At the SevenNet-0 (machine-learned potential) level, PbCd3S4 [R3m] shows an elastic constant C11 of 52.77 GPa, an elastic constant C12 of 40.61 GPa, an elastic constant C13 of 32.24 GPa, an elastic constant C33 of 76.56 GPa and an elastic constant C44 of -4.52 GPa. At the SevenNet-0 (machine-learned potential) level, Ca [Im-3m] shows an elastic constant C11 of 15.37 GPa, an elastic constant C12 of 18.91 GPa and an elastic constant C44 of 11.92 GPa. According to PET-OMat-S (machine-learned potential), zinc-blende lead monosulfide (remark: doubtful: the cell is unstable against strain in DFT) has an elastic constant C11 of 37.87 GPa, an elastic constant C12 of 35.81 GPa and an elastic constant C44 of -3.41 GPa. At the PET-OMat-S (machine-learned potential) level, NbBGe2 [R3m, no. 160] shows an elastic constant C11 of 180.8 GPa, an elastic constant C12 of 84.86 GPa, an elastic constant C13 of 55.04 GPa, an elastic constant C33 of 138.4 GPa and an elastic constant C44 of -114.3 GPa. At the PET-OMAD-S (machine-learned potential) level, face-centered cubic columbium (remark: doubtful: the cell is unstable against strain in DFT) shows an elastic constant C11 of 6.05 GPa, an elastic constant C12 of 243.9 GPa and an elastic constant C44 of -30.12 GPa. At the PET-OMat-S (machine-learned potential) level, Sn2Cu3Co3 [R-3m, no. 166] shows an elastic constant C11 of 183.9 GPa, an elastic constant C12 of 136.4 GPa, an elastic constant C13 of 82.96 GPa, an elastic constant C33 of 206.3 GPa and an elastic constant C44 of 14.87 GPa. According to DFT (PBE), delta-titanium(II) hydride [Fm-3m, no. 225] (remark: doubtful: the cell is unstable against strain in DFT) has an elastic constant C11 of 130.7 GPa, an elastic constant C12 of 146.0 GPa and an elastic constant C44 of -1.93 GPa. As measured, Pt (Fm-3m) has a C11 of 348.7 GPa (single crystal, 300 K, inelastic X-ray scattering), a C12 of 250.7 GPa (cubic, single crystal) and a C44 of 77 GPa (extrapolated to 0 K). At the GFN1-xTB (tight binding) level, face-centered cubic platinum shows an elastic constant C11 of 196.4 GPa, an elastic constant C12 of 191.7 GPa and an elastic constant C44 of -23.24 GPa. According to MACE-MPA-0 (machine-learned potential), lanthanum yttriate [P3m1, no. 156] has an elastic constant C11 of 186.0 GPa, an elastic constant C12 of 132.7 GPa, an elastic constant C13 of 80.82 GPa, an elastic constant C33 of 138.8 GPa and an elastic constant C44 of 62.38 GPa. According to PET-OMat-S (machine-learned potential), Pb3Si5C4 [P3m1, no. 156] has an elastic constant C11 of 117.4 GPa, an elastic constant C12 of 44.09 GPa, an elastic constant C13 of 29.87 GPa, an elastic constant C33 of 116.6 GPa and an elastic constant C44 of -4.93 GPa. At the rigid-ion Morse (force field) level, Li2O [Pn-3m] (remark: doubtful: the cell is unstable against strain in DFT) shows an elastic constant C11 of 61.52 GPa, an elastic constant C12 of 68.36 GPa and an elastic constant C44 of 17.63 GPa. At the PET-OMAD-S (machine-learned potential) level, Zr3Sn3N8 [R3] shows an elastic constant C11 of 137.3 GPa, an elastic constant C12 of 67.67 GPa, an elastic constant C13 of 61.93 GPa, an elastic constant C33 of 155.8 GPa and an elastic constant C44 of 19.89 GPa. At the PET-OMat-S (machine-learned potential) level, Cu2CaS2 [I4/mmm, no. 139] shows an elastic constant C11 of 143.9 GPa, an elastic constant C12 of 37.03 GPa, an elastic constant C13 of 49.68 GPa, an elastic constant C33 of 135.7 GPa and an elastic constant C44 of -1.90 GPa. According to DFT (PBE), KNbSe3 [R3m] (remark: doubtful: the cell is unstable against strain in DFT) has an elastic constant C11 of 67.98 GPa, an elastic constant C12 of 35.63 GPa, an elastic constant C13 of 24.29 GPa, an elastic constant C33 of 54.18 GPa and an elastic constant C44 of -5.95 GPa. At the PET-OMat-S (machine-learned potential) level, Al6NAs5 [P3m1] (remark: doubtful: the cell is unstable against strain in DFT) shows an elastic constant C11 of 1.55 GPa, an elastic constant C12 of 172.6 GPa, an elastic constant C13 of 37.60 GPa, an elastic constant C33 of 161.1 GPa and an elastic constant C44 of 22.61 GPa. At the r2SCAN meta-GGA level, NaRbSe [F-43m, no. 216] shows an elastic constant C11 of 32.67 GPa, an elastic constant C12 of 11.61 GPa and an elastic constant C44 of -1.61 GPa. According to PET-MAD-S 1.6 (machine-learned potential), PbCdSeTe [P3m1, no. 156] has an elastic constant C11 of 41.10 GPa, an elastic constant C12 of 29.49 GPa, an elastic constant C13 of 32.51 GPa, an elastic constant C33 of 36.73 GPa and an elastic constant C44 of -2.25 GPa. At the PET-OMat-S (machine-learned potential) level, SnCuAg2 [Fm-3m, no. 225] shows an elastic constant C11 of 70.75 GPa, an elastic constant C12 of 87.21 GPa and an elastic constant C44 of 30.97 GPa. According to DFT (PBEsol), AlWTa [P-6m2, no. 187] (remark: doubtful: the cell is unstable against strain in DFT) has an elastic constant C11 of 361.4 GPa, an elastic constant C12 of 176.1 GPa, an elastic constant C13 of 52.31 GPa, an elastic constant C33 of 446.0 GPa and an elastic constant C44 of -62.38 GPa. At the DFT (PBE) level, TiGe [F-43m, no. 216] (remark: doubtful: the cell is unstable against strain in DFT) shows an elastic constant C11 of 52.62 GPa, an elastic constant C12 of 64.48 GPa and an elastic constant C44 of -10.35 GPa. According to revPBE, rock-salt zinc monosulfide [Fm-3m, no. 225] has an elastic constant C11 of 147.4 GPa. According to r2SCAN+rVV10, HgSO4 [F-43m] (remark: doubtful: the cell is unstable against strain in DFT) has an elastic constant C11 of 55.83 GPa, an elastic constant C12 of 59.71 GPa and an elastic constant C44 of -8.69 GPa. According to PET-MAD-S 1.6 (machine-learned potential), PbSnAsBi [R3m, no. 160] has an elastic constant C11 of 35.65 GPa, an elastic constant C12 of 48.72 GPa, an elastic constant C13 of 21.20 GPa, an elastic constant C33 of 28.99 GPa and an elastic constant C44 of 7.22 GPa. According to PET-MAD-S 1.6 (machine-learned potential), LaCuAsCl [R3m] has an elastic constant C11 of 44.11 GPa, an elastic constant C12 of 23.12 GPa, an elastic constant C13 of 27.01 GPa, an elastic constant C33 of 75.06 GPa and an elastic constant C44 of -14.49 GPa. According to MACE-MPA-0 (machine-learned potential), PbTiO3 [R3m] (on the lattice of BaTiO3) has an elastic constant C11 of 185.9 GPa, an elastic constant C12 of 61.61 GPa, an elastic constant C13 of 20.14 GPa, an elastic constant C33 of 146.7 GPa and an elastic constant C44 of -54.74 GPa. Experiment gives Cu2O (Pn-3m) a C11 of 121 GPa, a C12 of 105 GPa, a Poisson's ratio of 0.453 (Cu2O type, 293 K, Hill average from single-crystal elastic constants, ultrasonic pulse), a longitudinal speed of sound of 4.5 km/s (single crystal) and a Debye temperature of 188 K (cuprite, 298 K). According to DFT (PBEsol), red copper oxide [Pn-3m, no. 224] (remark: doubtful) has an elastic constant C11 of 139.8 GPa, an elastic constant C12 of 125.0 GPa, a Poisson's ratio (Hill average) of 0.479, a longitudinal speed of sound in a polycrystal of 4.681 km/s, a transverse speed of sound in a polycrystal of 0.944 km/s and an elastic Debye temperature of 137.9 K. According to DFT (PBEsol), TiVSi [F-43m, no. 216] (remark: doubtful: the cell is unstable against strain in DFT) has an elastic constant C11 of 79.70 GPa, an elastic constant C12 of 113.1 GPa and an elastic constant C44 of 2.60 GPa. According to PET-MAD-S 1.6 (machine-learned potential), Li2MgSb [P63/mmc] (remark: doubtful: the cell is unstable against strain in DFT) has an elastic constant C11 of 38.35 GPa, an elastic constant C12 of 50.61 GPa, an elastic constant C13 of 6.01 GPa, an elastic constant C33 of 64.94 GPa and an elastic constant C44 of 16.32 GPa. At the PET-OMAD-S (machine-learned potential) level, In2NSb [P-4m2, no. 115] shows an elastic constant C11 of 70.39 GPa, an elastic constant C12 of 79.98 GPa, an elastic constant C13 of 60.09 GPa, an elastic constant C33 of 90.80 GPa and an elastic constant C44 of 24.66 GPa. According to DFT (PBEsol), bcc cobalt metal (remark: doubtful: the cell is unstable against strain in DFT) has an elastic constant C11 of 204.4 GPa, an elastic constant C12 of 251.2 GPa and an elastic constant C44 of 155.9 GPa. According to SevenNet-l3i5 (machine-learned potential), SrLi4CS [P-6m2, no. 187] has an elastic constant C11 of 12.99 GPa, an elastic constant C12 of 91.18 GPa, an elastic constant C13 of 12.47 GPa, an elastic constant C33 of 104.7 GPa and an elastic constant C44 of -26.26 GPa. According to SevenNet-l3i5 (machine-learned potential), Sb2Mn2O7 [Fd-3m, no. 227] (remark: not the ground state) has an elastic constant C11 of 306.9 GPa, an elastic constant C12 of 152.3 GPa and an elastic constant C44 of -1332 GPa.